Task: estimate the PET-OMAD-S+D3(BJ) (machine-learned potential) result for LiInBr2I2 in No. 10.
Answer: mean atomic volume 28.3 A^3/atom

Task: estimate the LDA result for anti-Ruddlesden–Popper Ba4As2O in I4/mmm.
Answer: heat of formation -1.76 eV atom⁻¹

Task: estimate the MACE-MPA-0 (machine-learned potential) result for InSc3O6 in No. 8.
Answer: G_VRH 51.78 GPa, Hill-averaged Young's modulus 138.6 GPa, Poisson's ratio (Voigt–Reuss–Hill average) 0.339, longitudinal sound velocity vl (polycrystalline) 6.849 km/s, shear sound speed (polycrystalline) 3.383 km/s and elastic-constant Debye temperature TD 484.8 K

Q: What does rev-vdW-DF2 give for CdCl2-type NiCl2 in R-3m?
A: The mean atomic volume is 19.4 A^3/atom.
Experiment gives it a volume of 20.31 Å³/atom (diffraction).

Q: What does SevenNet-l3i5 (machine-learned potential) give for cubic perovskite PbMoO3 in No. 221?
A: The G_VRH is 29.80 GPa, the Hill-averaged Young's modulus is 84.08 GPa, the C11 is 203.1 GPa, the C12 is 134.6 GPa, the C44 is 27.14 GPa and the Poisson's ratio (Voigt–Reuss–Hill average) is 0.411.

Q: What does PBE give for MnFeNi6 in No. 123?
A: The magnetic moment is 1.24 μB per atom.

Task: estimate the PBEsol result for MgZnGeO4 in No. 74 (+2% uniaxial strain along [100]).
Answer: mean atomic volume 10.7 A^3/atom

Task: estimate the SevenNet-l3i5 (machine-learned potential) result for ordered Cd0.5Zn0.5S0.5Se0.5 in No. 8.
Answer: heat of formation -0.68 eV atom⁻¹

Task: estimate the PBEsol result for alpha-Mg2SiO4 (-1.6% uniaxial strain along [100]).
Answer: CBM effective mass 0.41 m_e

Task: estimate the LDA result for CaCu5 in No. 191 (+1% biaxial strain in the (0001) plane).
Answer: computed band gap 0.00 eV

Q: What does PBEsol give for IrCuAl6 in No. 187 (at 2.5 GPa)?
A: The mean atomic volume is 14.9 A^3/atom.

Q: What does PBEsol give for a two-dimensional structure of ordered WTe1.5S0.5 (remark: doubtful)?
A: The VBM depth below vacuum is 5.13 eV.

Task: estimate the MACE-MPA-0 (machine-learned potential) result for orthorhombic InS (remark: without LO-TO splitting).
Answer: maximum zone-center phonon frequency (no LO-TO splitting) 304 cm-1
Experimentally, it has a highest zone-centre phonon of 317.6 cm⁻¹ (single crystal, 300 K, Raman scattering).

Q: What does r2SCANh give for PbBrI in P3m1 (+1.6% biaxial strain in the (0001) plane, other dimensions held)?
A: The computed band gap is 3.29 eV.

Task: estimate the PET-OMat-S (machine-learned potential) result for NiNb2O6 in No. 2.
Answer: bulk modulus B 86 GPa

Task: estimate the PBE result for a two-dimensional structure of SnSe2.
Answer: electron affinity (EA) 5.25 eV

Q: What does PBEsol give for P3Se2S in No. 164?
A: The mean atomic volume is 17.4 A^3/atom.

Q: What does PBEsol give for Zr2PtNi in No. 38 (+1.5% biaxial strain in the (001) plane)?
A: The maximum first-shell bond length around nickel is 2.874 Å and the out-of-plane strain ε⊥ for the (001) orientation is -1.505 %.

Q: What does PBE+U give for Ag2VGeO5 in P4/nmm?
A: The lattice constant a is 6.703 Å and the c-axis lattice parameter is 5.566 Å.

Q: What does PBE give for LuTiSeO6 in No. 149?
A: The lattice constant a is 5.081 Å, the c-axis lattice parameter is 4.734 Å, the density is 6.241 g/cm^3, the nearest-neighbor distance averaged over all atoms is 1.967 Å, the shortest bond length from Ti to its first coordination sphere is 1.969 Å and the maximum first-shell bond length around titanium is 1.969 Å.

Q: What does HSE06@PBE give for ordered Sn0.25Ge0.75Te0.25Se0.75 in No. 6 (+0.8% biaxial strain in the (001) plane)?
A: The computed minimum direct energy gap is 1.156 eV.

Q: What does PBE give for a two-dimensional structure of CdSnO2?
A: The VBM depth below vacuum is 4.68 eV.

Task: estimate the WC result for Al4Sb3P in P-43m.
Answer: harmonic average of the effective mass of holes over crystal directions 0.192 m_e

Task: estimate the SevenNet-0 (machine-learned potential) result for Sr2BiNbO6 in No. 38.
Answer: frequency of the lowest Γ-point optical mode (negative values denote imaginary frequencies) 67.89 cm-1

Q: What does r2SCAN give for α-Sn in Fd-3m?
A: The mean atomic volume is 35.4 A^3/atom.
Experiment gives it a volume of 34.19 Å³/atom (diffraction).

Q: What does PBE give for Ca3PbF8 in No. 221?
A: The lattice constant a is 5.644 Å, the density is 4.428 g/cm^3 and the nearest-neighbor distance averaged over all atoms is 2.426 Å.

Task: estimate the PBE result for CsBrF in No. 139 (+0.75% biaxial strain in the (001) plane).
Answer: mean atomic volume 30.8 A^3/atom

Task: estimate the PBEsol result for MnVAs2Br2 in No. 6 (at 1 GPa).
Answer: lattice constant a 5.712 Å, lattice parameter b 3.412 Å, c-axis lattice parameter 6.051 Å, density 5.851 g/cm^3, nearest-neighbor distance averaged over all atoms 2.426 Å and shortest bond length from As to its first coordination sphere 2.355 Å

Task: estimate the PBEsol result for a sheet of BiAs3Se3Te3.
Answer: CBM effective mass 0.09 m_e

Task: estimate the r2SCAN result for stage-1 RbC8 (at 8 GPa).
Answer: lattice constant a 4.908 Å, lattice parameter b 8.502 Å, c-axis lattice parameter 20.56 Å, density 2.811 g/cm^3, nearest-neighbor distance averaged over all atoms 1.582 Å and shortest bond length from Rb to its first coordination sphere 2.935 Å
As measured, RbC8 (Fddd) has a = 4.926, b = 8.532, c = 22.471 Å (X-ray diffraction, on the paper's own axes).

Q: What does PBEsol give for a two-dimensional structure of In5GaSe6 (+1.5% biaxial strain in its plane) (remark: doubtful)?
A: The electron affinity (EA) is 4.56 eV.

Task: estimate the HSE06@PBE result for tetragonal SrHfO3 (+4.5% biaxial strain in the (001) plane, other dimensions held).
Answer: computed band gap 5.56 eV
Experiment gives unstrained SrHfO3 (cubic perovskite, Pm-3m) a band gap of 6.1 eV.